Computed values

Within LDA, an As substitutional on C (As_C) (next to 3 Nb and 1 Si) in NbSiC₂ [P6₃mc, No. 186] (1 in 16) is found to have a DOS near EF (about ±0.4 eV) of 0.400 states/eV per atom. an ordered CoGe₀.₄Si₀.₆(1 0 0) slab [C2/m, No. 12] (17.9 Å film) was studied in PET-OMat-S (machine-learned potential), where its surface energy per unit area equals 0.50 J/m2. A neutral interstitial He atom (Heᵢ) in Sc₂BC₂ [I4/mmm, No. 139] (25-atom cell) was studied in r2SCAN, where its largest displacement magnitude among host-lattice atoms equals 0.147 Å. A neutral interstitial Li atom (Liᵢ) in Ge₂SiN₄ [I4̄2d, No. 122] (28-atom cell) was studied in r2SCAN, where its largest displacement magnitude among host-lattice atoms equals 0.219 Å. Within optB88-vdW, a Sb substitutional on W (Sb_W) in TaWSSe₃ [P3m1, No. 156] (1 in 4) is found to have a DOS near EF (about ±0.4 eV) of 0.476 states/eV per atom. Within PBEsol, ScTaO₄ [I4̄m2, No. 119] is found to have an a-axis length of 3.923 Å and a lattice parameter c of 10.18 Å. Within rev-vdW-DF2, CuAu-ordered GaSb₀.₅As₀.₅ is found to have an average volume per atom of 27.0 Å^3/atom. A neutral vacancy on the Sc sublattice (V_Sc) (site 3 of 3) in Sc₂AlN₃ [P3̄m1, No. 164] (48-atom cell) was studied in r2SCAN (remark: doubtful: the moment doesn't fit the electron count, so bands are partly filled on this k-mesh), where its total spin moment ms of the cell equals 2.05 Bohr magnetons and its max. atomic spin moment ms equals 0.210 Bohr magnetons. Within PBEsol, a SnF₂(1 1 1) slab [Fm3̄m, No. 225] (16.7 Å film) is found to have a computed band gap of 3.01 eV. Within PBE, an Al substitutional on Hg (Al_Hg) (site 2 of 3) in ordered Hg₀.₅Zn₀.₅S [P3m1, No. 156] (1 in 9) (remark: doubtful) is found to have a total spin moment ms of the cell of 0.486 Bohr magnetons and a max. atomic spin moment ms of 0.024 Bohr magnetons. BaCu₃O₄ [Cmmm, No. 65] was studied in LDA, where its a-axis length equals 5.424 Å, its lattice constant b equals 10.86 Å and its lattice parameter c equals 3.911 Å. Experimentally, it has a = 5.5, b = 10.98, c = 3.92 Å (diffraction, on the paper's own axes). a PbSnSe₂(112̄0) slab [R3̄m, No. 166] (4.3 Å film) was studied in PBE, where its electron affinity equals 3.41 eV. A sheet of InGaTe2 was studied in r2SCAN (remark: doubtful), where its electron affinity equals 3.83 eV. Within HSE06, a PbSbO₂Br(1 0 0) slab [I4mm, No. 107] (3.9 Å film) is found to have a computed band gap of 3.49 eV. As measured, bulk PbSbO2Br (alloy, I4/mmm) has a band gap of 2.67 eV (UV/Vis diffuse reflectance). Within PBEsol, a neutral Ta vacancy in α-CTa2 [P-3m1] (27-atom cell, C-rich) is found to have an energy of formation of 4.71 eV. Within MACE-MPA-0 (machine-learned potential), a sheet of ZrSnSe4 [P2/m] (1 layer) (remark: doubtful: it includes the strain energy of another functional's geometry) is found to have a formation energy of -0.80 eV/atom. sudburyite (PdSb) [P63/mmc] was studied in revPBE (remark: doubtful: it includes the strain energy of another functional's geometry), where its formation energy equals -0.30 eV/atom. A 2D form of ordered Sn₀.₅Ge₀.₅S [P2₁/m, No. 11] (1 layer) was studied in HSE06@PBE, where its computed band gap equals 1.46 eV. Within PBE, the (100) surface of TaAs2 [C2/m] (12.2 Å film) is found to have a work function of 4.80 eV. Within SevenNet-0 (machine-learned potential), NaNCO [R3m, No. 160] is found to have an average volume per atom of 14.7 Å^3/atom. When it is measured, the volume is 13.93 Å³/atom (diffraction). an ordered Na₀.₅Li₀.₅O₄Cl(0 1 0) slab [Amm2, No. 38] (3.4 Å film) was studied in PBE, where its surface energy per unit area equals 0.13 J/m2. zinc-blende Si₀.₅Ge₀.₅ was studied in HSE06, where its computed band gap equals 1.16 eV. When Si0.5Ge0.5 (alloy, amorphous) is measured, the optical gap is 1.45 eV (film, hydrogenated a-Si,Ge:H, about 50 at.% Ge, glow discharge, Tauc plot). A neutral Ru vacancy in NbRu2Ir [P4/mmm] (32-atom cell) was studied in PBEsol, where its average outward movement of the atoms coordinating the defect site equals -0.004 Å and its largest displacement magnitude among host-lattice atoms equals 0.028 Å. A Ba substitutional on Rb (Ba_Rb) (17-fold site) in Rb₄Au₇Sn₂ [R3̄m, No. 166] (1 in 8) was studied in PBE, where its ΔE_sub equals -0.57 eV.